r2SCAN gives RbKVO3 (Cmcm) a calculated band-gap energy of 1.4 eV.
DD-r2SCANH with spin-orbit coupling gives Ba2CuO2Cl (R-3m) a calculated band-gap energy of 5.1 eV.
HSE06 predicts that strontium selenite (P213) has a calculated band-gap energy of 6.1 eV.
DD-r2SCANH with spin-orbit coupling gives KLiTe (P4/nmm) a calculated band-gap energy of 4.0 eV.
HSE06 gives Lu2O2(SeO3) (Cc) a calculated band-gap energy of 4.7 eV.
HSE06+D3 gives ordered Hg0.8Cd0.2O (C2) a calculated band-gap energy of 2.3 eV.
HSE06 predicts that AcIBr2 (P21/m) has a calculated band-gap energy of 4.3 eV.
HSE06 gives NiCoO3 (R3) a calculated band-gap energy of 2.2 eV.
r2SCAN gives SrZnAl2Si (I4mm) a calculated band-gap energy of 0.0 eV.
HSE06 gives BeClF (Cmc21) a calculated band-gap energy of 8.3 eV.
PBE predicts that corundum-type lutetium sulfide has a calculated band-gap energy of 2.5 eV. When it is measured, the band gap is 3.2 eV.
r2SCAN+D4 predicts that NH4SbCl6 (C2/c) has a calculated band-gap energy of 2.5 eV.
HSE06 gives germylrubidium (P21/m) a calculated band-gap energy of 3.2 eV.
r2SCANh predicts that KNbO3 (Amm2) has a calculated band-gap energy of 3.3 eV.
r2SCAN+U gives manganese(IV) oxyhydroxide (Cc) a calculated band-gap energy of 1.6 eV.
r2SCAN+rVV10 gives KPtSb (P63/mmc) a calculated band-gap energy of 0.0 eV.
r2SCAN predicts that MoFeP2 (P63/mmc) (ISPIN = 1) has a calculated band-gap energy of 0.0 eV.
r2SCAN gives B2 HoMg (remark: 4f levels left out) a calculated band-gap energy of 0.0 eV.
r2SCAN predicts that KAgAc2Se4 (R-3m) has a calculated band-gap energy of 2.6 eV.
PBE gives BaAu2Ge2 (I4/mmm) a calculated band-gap energy of 0.0 eV.
HSE06 predicts that Li2TiN2 (P-4m2) has a calculated band-gap energy of 2.5 eV.
r2SCAN gives BaMnSnP2 (Cmcm) a calculated band-gap energy of 0.0 eV.
r2SCAN gives ferrous metasilicate (Pnma) a calculated band-gap energy of 1.1 eV.
r2SCAN gives SrNi5GeP2 (Cmcm) a calculated band-gap energy of 0.0 eV.